Computed values

aluminum arsenate (Cmmm) by TPSSh => theoretical minimum direct energy gap 2.785 eV
Sr2CAs2BrI (Cm) by TASK => hole effective mass (harmonic mean over directions) 0.588 m0
Ba2 Ga1 O6 Sb1 (Fm-3m) by DFT-HSE06 => heat of formation -2.2 eV/atom
Al2 N3 Sc1 (Imm2) by PET-OMat-S (machine-learned potential) => softest optical mode frequency at q = 0 (negative if unstable) 211.5 1/cm
CaAg3Al2 (Cmmm) by DFT-HSE06 => softest optical mode frequency at q = 0 (negative if unstable) 64.95 1/cm
O12 Sc6 W1 (R-3), sheared by +3.6% between the [1-100] and [0001] axes by TPSSh => theoretical minimum direct energy gap 4.371 eV
Au2 Cd1 Sn1 (Fm-3m) by DFT-PBEsol => softest optical mode frequency at q = 0 (negative if unstable) 60.94 1/cm
Cd1 Cl1 F1 (R-3m) by rVV10 => volume 19 Å3/atom
Cu2 Mg1 S2 Se2 Sn1 (C2) by DFT-HSE06 => theoretical minimum direct energy gap 1.306 eV, hole effective mass (harmonic mean over directions) 0.411 m0
copper, uniaxial strain ∥ [110]: +2% by r²SCAN+D3(BJ) => volume 11 Å3/atom [measured: unstrained Cu (Fm-3m): volume 11.60 Å³/atom (diffraction)]
Mn1 Se2 Zn1 (P-4m2) by LDA (VWN) (remark: not the ground state) => maximum local spin moment 4.060 μ_B
yttrium oxyselenide (P-3m1), +3.6% equibiaxial strain in (0001), other strain components zero by DD-RSH-CAM => theoretical minimum direct energy gap 3.846 eV
niobium arsenide (I41md), +2% (110) biaxial strain by HISS => theoretical E_gap 0.0 eV [measured: unstrained NbAs (I41md): band gap 0 eV (a metal, no gap)]
MnMo4 (R-3m) by AM05 (remark: not the ground state) => theoretical E_gap 0.0 eV
Ca1 O6 Ti1 Y2 (R3), lattice fixed to that of CaIn2TiO6 by DFT-r2SCAN (remark: without LO-TO splitting) => top zone-centre optical mode 700 1/cm
As1 Cu2 P1 Pt2 S4 (Cm), under 12 GPa by MACE-MPA-0 (machine-learned potential) (remark: without LO-TO splitting) => top zone-centre optical mode 445 1/cm
Al3 N1 P2 (P63mc) by HSEsol => theoretical minimum direct energy gap 0.861 eV
Fe2 Ni3 Pd1 (P4/mmm) by EAM (force field) (remark: doubtful: it relaxed to a cell whose proportions differ from the given one's by over 8%) => volume 12 Å3/atom
GaB4N3P2 (Imm2) by GFN1-xTB (tight binding) => softest optical mode frequency at q = 0 (negative if unstable) 129.4 1/cm
Mo2VC (P63/mmc) by SCAN+rVV10 (remark: doubtful: it includes the strain energy of another functional's geometry) => heat of formation 0.1 eV/atom
Al1 Co3 W2 (Cmmm), -3.6% (001) biaxial strain by PET-OMat-S (machine-learned potential) => energy difference ΔE with respect to the unstrained lattice 35.74 meV/atom, mean biaxial stress (tension positive) -11.70 GPa
As1 Ba1 O8 P1 Zr1 (Cm), -2.4% (001) biaxial strain by DFT-HSE06 => theoretical E_gap 6.0 eV
Cu3 V1 (Pm-3m) by DFT-HSE06 => density of states within about 0.2 eV of the Fermi energy 0.266 states/eV per atom, spin polarization near the Fermi level -24.41 %, GH 45.50 GPa, Young's modulus E in the Hill approximation 120.4 GPa, C11 152.2 GPa, C12 93.60 GPa
Mo2 Si8 Ta1 W1 (Pmmm) by PET-OMat-S (machine-learned potential) => volume 14 Å3/atom
Ag1 Al1 Pd1 Pt1 (P4mm) by MS-PBEl => density of states within about 0.2 eV of the Fermi energy 0.249 states/eV per atom, mean carrier speed at the Fermi energy 10.00 10⁵ m/s
ordered GeS0.5Te0.5 (R-3m) by DFT-r2SCAN => mass per unit volume 5.506 g/cm3, nearest-neighbor distance averaged over all atoms 2.821 angstrom, unit cell dimension a 4.032 angstrom, cell parameter along the c axis 39.20 angstrom, mean distance between the germanium site and the 6 closest atoms 2.847 angstrom
C4 Fe4 La1 Y3 (I4mm) by MACE-MPA-0 (machine-learned potential) => incompressibility 91 GPa
Br1 Cl3 K2 Pd1 (Amm2) by DFT-PBEsol => theoretical E_gap 1.4 eV
ordered Ta0.5Nb0.5As2 (Cm) by GAM => softest optical mode frequency at q = 0 (negative if unstable) 115.3 1/cm
Pd3 W1 (P63/mmc), lattice fixed to that of WRh3 by DFT-r2SCAN => nearest-neighbor distance averaged over all atoms 2.661 angstrom, mean distance between the palladium site and the 12 closest atoms 2.712 angstrom
wurtzite aluminum antimonide, +1.5% (0001) biaxial strain by DFT-r2SCAN => unit cell dimension a 4.425 angstrom, cell parameter along the c axis 7.138 angstrom, mass per unit volume 4.081 g/cm3, nearest-neighbor distance averaged over all atoms 2.690 angstrom, shortest center-to-vertex distance in the Sb coordination polyhedron 2.690 angstrom, longest center-to-vertex distance in the Sb coordination polyhedron 2.702 angstrom [measured: unstrained AlSb (F-43m): density 4.26 g/cm³ (300 K)]
La3 O1 Y1 (Pm-3m), under 0.5 GPa by DFT-HSE06 => softest optical mode frequency at q = 0 (negative if unstable) 94.95 1/cm